DFT results

Within GGA-PBEsol, MgCuP [Pnma] (+2% equibiaxial strain in (100)) is found to have a unit-cell parameter a of 6.390 Å, a cell length b of 3.891 Å, a c of 7.185 Å, a density of 4.418 g/cm^3, a nearest-neighbor distance averaged over all atoms of 2.476 Å and a shortest center-to-vertex distance in the P coordination polyhedron of 2.412 Å. In experiments on MgCuP (Pnma), a = 6.532, b = 3.835, c = 7.17 Å (X-ray diffraction, on the paper's own axes).
tetrataenite (FeNi) (uniaxially strained by -1% along [110]) was studied in GGA-PBEsol, where its unit-cell parameter a equals 2.461 Å, its c equals 3.543 Å, its density equals 8.863 g/cm^3, its nearest-neighbor distance averaged over all atoms equals 2.461 Å, its shortest center-to-vertex distance in the Fe coordination polyhedron equals 2.461 Å and its maximum first-shell bond length around iron equals 2.493 Å. Experiment gives unstrained FeNi (tetrataenite, P4/mmm) a = 2.533, c = 3.582 Å (X-ray diffraction) and a density of 8.28 g/cm³.
NiAu [P4/mmm] (spins alternating (001) planes) was studied in GGA-PBE (remark: doubtful), where its unit-cell parameter a equals 3.062 Å and its c equals 3.059 Å.
V5Cd2C3 [R-3m] was studied in GGA-PBE, where its unit-cell parameter a equals 2.988 Å and its c equals 48.70 Å.